Simulation summary

1. Li2SnO3 (Cmmm): r2SCAN volume 10.3 Å³ per atom
2. HP1-SiS2 (P2_1/c, monoclinic), ε_[010] = +1.6%, uniaxial: rVV10 volume 23.2 Å³ per atom; vs experiment: unstrained SiS2 (I-42d): volume 21.34 Å³/atom (diffraction)
3. 4H-SiC (P63mc), -0.5% biaxial strain in the (10-10) plane: Tersoff (force field) volume 10.0 Å³ per atom; vs experiment: unstrained SiC (51-layer polytype, R3m): volume 10.34 Å³/atom (diffraction)
4. GePb2Te3 (P-3m1, trigonal), under an applied pressure of 2 GPa: LDA volume 28.7 Å³ per atom